PBE+D3 gives Na2Te (space group Fm-3m) an energy of formation of -0.93 eV/atom. As measured, it has a formation enthalpy of -1.21 eV/atom (298 K). B3LYP predicts that full-Heusler Ni2HfSn (space group Fm-3m) has an energy of formation of -0.47 eV/atom. rev-vdW-DF2 gives orthorhombic K3SbS4 an energy of formation of -0.95 eV/atom. revPBE predicts that B4C (space group Cm) has an energy of formation of -0.09 eV/atom. Measurements on B4C (R-3m) find a formation enthalpy of -71 kJ/mol (298 K). LAK gives Na2SrGeS4 (space group R3c) an energy of formation of -1.40 eV/atom. vdW-DF3-opt2 predicts that Ba2GdInSe5 (space group Cmc2_1) has an energy of formation of -1.69 eV/atom. MACE-MPA-0 (a learned potential that was trained on PBE), at its own relaxed structure and not DFT's gives GaSb-I an energy of formation of -0.16 eV/atom. As measured, it has a formation enthalpy of -41.9 kJ/mol. rVV10 gives A15 Ti3Au an energy of formation of -0.33 eV/atom. vdW-DF2 predicts that HfAg (space group P4/nmm) has an energy of formation of -0.08 eV/atom. r2SCAN+rVV10 predicts that α-KHF2 has an energy of formation of -2.46 eV/atom. Experimentally, KHF2 (I4/mcm) has a formation enthalpy of -2.4037 eV/atom (α, 298 K). PBE gives 2H-AlN an energy of formation of -1.37 eV/atom. As measured, it has a formation enthalpy of -76.1 kcal/mol (298 K, dissociation pressure). PBE0 gives tetragonal FeTe (space group P4/nmm) an energy of formation of -0.36 eV/atom. SCAN gives CsCl-type LuPd an energy of formation of -1.00 eV/atom. revTPSS gives BaMnO3 (space group P63mc) an energy of formation of -2.40 eV/atom. B3LYP predicts that double perovskite Sr2YNbO6 has an energy of formation of -3.41 eV/atom. LAK predicts that Cr3B4 (space group Immm) has an energy of formation of -0.30 eV/atom. When it is measured, the formation enthalpy is -281.2 kJ/mol, or -0.4163 eV/atom (orthorhombic, 298 K).